{"compound": "Bi3GaS3Te3", "space_group": "Pm", "system": "+1.2% biaxial strain in the (001) plane", "method": "DFT-LDA", "calculated smallest direct gap [eV]": 0.533}
{"compound": "ferroelectric orthorhombic HfO2", "system": "[010], [001] shear strain component = +2.25%", "method": "AK13", "calculated smallest direct gap [eV]": 5.335, "lab value": "unstrained HfO2 (monoclinic, P21/c): smallest direct gap 5.61 eV (powder, 300 K, diffuse reflectance)"}
{"compound": "As1 Ba2 Ga1 Sn1", "space_group": "P2_1/m", "method": "ωB97X", "calculated smallest direct gap [eV]": 4.694}
{"compound": "YAuOS", "space_group": "Cmme", "method": "evGW0@PBEsol", "calculated smallest direct gap [eV]": 0.835}
{"compound": "Au1 Ir1 S4", "space_group": "P2/m", "method": "ωB97X", "calculated smallest direct gap [eV]": 6.044}
{"compound": "Ge1 S6 Sn2", "space_group": "R-3", "method": "DFT-LDA", "calculated smallest direct gap [eV]": 1.150}
{"compound": "C6H8O4", "space_group": "P1", "system": "(010) in-plane biaxial strain of +1.2%", "method": "rVV10", "calculated smallest direct gap [eV]": 3.253}
{"compound": "ordered Cs0.5K0.5IO3", "space_group": "Pm", "system": "(001) in-plane biaxial strain of -0.75%", "method": "HSE", "calculated smallest direct gap [eV]": 4.123, "energy relative to the unstrained cell [meV/atom]": 0.484, "mean in-plane stress, positive in tension [GPa]": -0.393}
{"compound": "Bi3 Sb1 Se1 Te5", "space_group": "R3m", "system": "+3% (0001) biaxial strain, out-of-plane dimension fixed", "method": "HSE06+D3", "calculated smallest direct gap [eV]": 0.763, "energy relative to the unstrained cell [meV/atom]": 15.80, "mean in-plane stress, positive in tension [GPa]": 2.420}
{"compound": "N", "space_group": "P63/mmc", "method": "DD-PBE0", "calculated smallest direct gap [eV]": 14.57, "median energy of the optical transitions [eV]": 19.57, "lab value": "N2 (Pa-3): optical gap 8.5 eV (film, 6 K, VUV absorption)"}
{"compound": "O12 Pb2 W2 Y2 Zn1", "space_group": "R-3", "system": "+1% (0001) biaxial strain, out-of-plane dimension fixed", "method": "PBE0", "calculated smallest direct gap [eV]": 4.528}
{"compound": "Cd1 S1", "space_group": "P3m1", "method": "GW (G₀W₀@r²SCAN)", "calculated smallest direct gap [eV]": 2.014, "lab value": "Cd1 S1 (greenockite, P63mc): band gap 2.4 eV"}
{"compound": "In3Al3S2Te4", "space_group": "Cm", "method": "DFT-LDA", "calculated smallest direct gap [eV]": 1.171}
{"compound": "S1 Si1 Zn1", "space_group": "P3m1", "system": "lattice fixed to that of HgSiS", "method": "rev-vdW-DF2", "calculated smallest direct gap [eV]": 0.936}
{"compound": "C6H17SbN2O5", "space_group": "P-1", "method": "rVV10", "calculated smallest direct gap [eV]": 2.317}
{"compound": "As2 Ba3 S8", "space_group": "P-3m1", "system": "+1.5% (0001) biaxial strain, out-of-plane dimension fixed", "method": "HSE", "calculated smallest direct gap [eV]": 2.401, "hole mass (harmonic mean over directions) [m_e]": 0.843, "median energy of the optical transitions [eV]": 7.340}